Calculated properties

According to GLLB-SC, zinc-blende GaP [#216] ((001) in-plane biaxial strain of +2.4%, no out-of-plane cell relaxation) has an orientationally averaged effective hole mass (harmonic average) of 0.207 m0. When unstrained GaP (sphalerite, F-43m) is measured, the hole mass is 0.67 m_e.
According to vdW-DF, high quartz (SiO2) (under 4 GPa) has a calculated min. direct gap of 5.840 eV. Measurements on SiO2 (P42/mnm) at ambient pressure find an optical gap of 8.75 eV (single crystal, 290 K, optical absorption threshold).
According to PET-MAD-S 1.6 (machine-learned potential), the titanium molybdenum nitride TiMoN2 [#187] has a formation enthalpy of -1.14 eV/atom.
According to rev-vdW-DF2, Ge3Bi2Te6 [#160] (+1% (0001) biaxial strain) has a calculated band gap E_g of 0.00 eV. In the lab, unstrained Ge3Bi2Te6 (R-3m) shows a band gap of 0.24 eV (0 K, intrinsic conductivity against temperature).
At the PBE+U level, the sodium silver nickel oxide Na13AgNi2O9 [#143] shows a volume per atom of 14.5 Å^3/atom.
At the PBE level, the rubidium platinum sulfide Rb2PtS2 [#71] (uniaxial strain ∥ [100]: -1.2%) shows a volume per atom of 27.1 Å^3/atom. In the lab, unstrained Rb2PtS2 (Immm) shows a volume of 26.33 Å³/atom (diffraction).
According to PBEsol, ordered Ba0.5Sr0.5HfO3 [#121] has a calculated min. direct gap of 3.882 eV.
At the HSE06 level, MnTe2 [Fd-3m] shows a calculated band gap E_g of 0.00 eV.
According to PBE, the praseodymium chromium rhenium silicide PrCrRe3Si2 [#58] has a volume per atom of 16.6 Å^3/atom.
According to SevenNet-0 (machine-learned potential), the cesium lead mercury bromide Cs2PbHgBr6 [#123] has a volume per atom of 40.1 Å^3/atom.
According to LDA, the titanium nitride TiN [#225] (in the unit cell of ScN) has a density of states N(E) averaged over approximately E_F ± 0.2 eV of 0.532 states/eV per atom and an average v_F of 5.895 10⁵ m/s.
According to SevenNet-0 (machine-learned potential), intermetallic CoPtAl2 [#123] has a lowest optical phonon frequency at Γ (imaginary shown as negative) of 45.63 cm-1.